DFT results

[r²SCAN+rVV10] TiVNi2Si2Ge2 (Fmmm): density of states N(E) averaged over approximately E_F ± 0.4 eV = 0.577 states/eV per atom
[DFT-r2SCAN] V3Ru (Cmcm, no. 63), (001)-oriented surface, 6.3 Å thick layer: average nearest-neighbor distance = 2.520 Å, slab thickness d between the centres of the outermost atoms = 4.150 Å, shortest interatomic distance d_min = 2.506 Å
[DFT (LDA)] Ti2CoAl (R3m, no. 160): density of states N(E) averaged over approximately E_F ± 0.2 eV = 0.992 states/eV per atom, average band velocity magnitude at E_F = 1.920 10⁵ m/s, maximum spin magnetic moment on a single atom = 0.002 μ_B
[HSE12s] Mg2Ir2Al (Immm, no. 71): theoretical band gap = 0.0 eV
[DFT-r2SCAN] Nb5Mo4Fe (P4/mmm, no. 123), (110)-oriented surface, 9.0 Å thick layer: theoretical band gap = 0.0 eV
[DFT-PBEsol] TiTaIn2 (P4/mmm, no. 123) (remark: without LO-TO splitting): highest phonon wavenumber at q = 0 (without LO–TO splitting) = 229 cm-1
[DFT-r2SCAN] BaAuZnIn (R3m, no. 160), mercury incorporated on the indium sublattice (Hg_In), 1/8 substitution: substitutional energy = 0.1 eV
[DFT-HSE06] MnFeSi2 (Fm-3m, no. 225), nickel incorporated on the manganese sublattice (Ni_Mn), 1/8 substitution: density of states N(E) averaged over approximately E_F ± 0.4 eV = 0.217 states/eV per atom
[r²SCANh] Sc3BiSeS5 (P2_1/m, no. 11): theoretical band gap = 2.3 eV
[DFT-r2SCAN] SrMg2P2 (P-3m1, no. 164), (11-20)-oriented surface, 6.4 Å thick layer: surface energy per unit area = 1.0 J m-2
[DFT (LDA)] Cd4MnS5 (I-4, no. 82): theoretical largest E_g near the Fermi energy = 0.435 eV, theoretical energy gap between occupied and unoccupied states = 0.435 eV
[DFT-r2SCAN] In6Sn7 (R-3m, no. 166), (10-11)-oriented surface, 10.9 Å thick layer (remark: doubtful: the cells may differ in a second way, such as a distortion that only some of them made, so their differences needn't come from the stated change): WF = 4.0 eV
[HSE12s] TaRhNiCu (I-4m2, no. 119), (100)-oriented surface, 3.8 Å thick layer: WF = 4.9 eV
[HSE03] BaTi2Nb2O6 (P4/mmm, no. 123): theoretical energy gap between occupied and unoccupied states = 0.029 eV
[DFT-r2SCAN] Cu2SiO3 (Cmc2_1, no. 36), gallium incorporated on the silicon sublattice (Ga_Si), 1/6 substitution: cell length a = 10.74 Å, length of lattice vector b = 5.390 Å, lattice constant c = 5.042 Å, mean dopant-site bond length (CN = 4) = 1.834 Å, atomic volume change ΔΩ/Ω_0 = 2.039 %
[HSE12s] GeSi2 (I4_1/amd, no. 141): theoretical lowest direct bandgap = 1.035 eV
[HSE06+D3(BJ)] MgTe (R-3m): theoretical largest E_g near the Fermi energy = 2.482 eV, theoretical energy gap between occupied and unoccupied states = 2.482 eV [expt.: MgTe (F-43m): band gap = 3.5 eV (quoted in the Experimental column of Table 1)]
[DFT-HSE06] orthorhombic perovskite ZnGeO3, copper incorporated on the zinc sublattice (Cu_Zn), 1/8 substitution (remark: doubtful: it includes the strain energy of another functional's geometry): substitutional energy = 2.0 eV
[r²SCAN+rVV10] In2GaAl3Sb6 (P1, no. 1): theoretical largest E_g near the Fermi energy = 0.922 eV, theoretical energy gap between occupied and unoccupied states = 0.922 eV
[BEEF-vdW] In2Sn (C2/m, no. 12), (001)-oriented surface, 13.0 Å thick layer: theoretical band gap = 0.0 eV
[DFT-r2SCAN] Sc5SnBi4 (I4/m, no. 87), (110)-oriented surface, 6.6 Å thick layer: average nearest-neighbor distance = 2.908 Å, slab thickness d between the centres of the outermost atoms = 5.526 Å, shortest interatomic distance d_min = 2.830 Å
[DFT-PBEsol] MgIn3Sn2, (010)-cut slab, approximately 14 Å thick, indexed in the ordered unit cell, with Sb on the outermost Sn sites (remark: doubtful): density of states N(E) averaged over approximately E_F ± 0.2 eV = 0.390 states/eV per atom
[r²SCAN+D3(BJ)-ATM] NbMo7 (R-3m, no. 166), neutral antisite niobium on the molybdenum sublattice (Nb_Mo) (site 1 of 3), supercell of 32 atoms: density of states N(E) averaged over approximately E_F ± 0.4 eV = 0.489 states/eV per atom
[DFT-PBEsol] B20 CoSi, silver incorporated on the silicon sublattice (Ag_Si), 1/16 substitution (remark: doubtful): substitutional energy = 3.4 eV
[DFT-r2SCAN] Ta4Pt4Si3Ge (Pm, no. 6): calculated density = 15.01 g/cm³, average nearest-neighbor distance = 2.476 Å, cell length a = 6.462 Å, length of lattice vector b = 3.814 Å, lattice constant c = 7.456 Å, conventional unit cell angle β = 90.15 degrees
[DFT-r2SCAN] MgLaCu2Si2 (C2/m, no. 12), platinum incorporated on the copper sublattice (Pt_Cu), 1/8 substitution: density of states N(E) averaged over approximately E_F ± 0.4 eV = 0.351 states/eV per atom
[DFT-HSE06] Ba2ZnAsSb (P2_1/m, no. 11), neutral vacant barium site (Va_Ba) (3-fold site), supercell of 30 atoms: theoretical largest E_g near the Fermi energy = 0.910 eV, theoretical energy gap between occupied and unoccupied states = 0.000 eV
[DFT-HSE06] Cu2ZnGeTe4 (I-4), Cr substituting for Ge, 1 in 4 (remark: doubtful: the moment doesn't fit the electron count, so bands are partly filled on this k-mesh): theoretical energy gap between occupied and unoccupied states = 0.000 eV, net magnetic moment of the simulation cell (spin only) = 2.75 μ_B, maximum spin magnetic moment on a single atom = 3.506 μ_B
[DFT-PBEsol] In4Al4As5PSb2 (P1, no. 1): longitudinal acoustic velocity (polycrystalline average) = 4.582 km s⁻¹, shear sound speed (polycrystalline) = 2.523 km s⁻¹, elastic Debye temperature θ_D = 281.3 K
[BEEF-vdW] GdPdCd (P-62m, no. 189) (remark: doubtful: it includes the strain energy of another functional's geometry): heat of formation = -0.6 eV atom⁻¹
[DFT-r2SCAN] FrYO2 (P6_3/mmc, no. 194), (11-20)-oriented surface, 7.1 Å thick layer: theoretical band gap = 2.3 eV
[HISS] ZrTiSnS6 (R3, no. 146), two-dimensional structure, 1L: theoretical band gap = 1.7 eV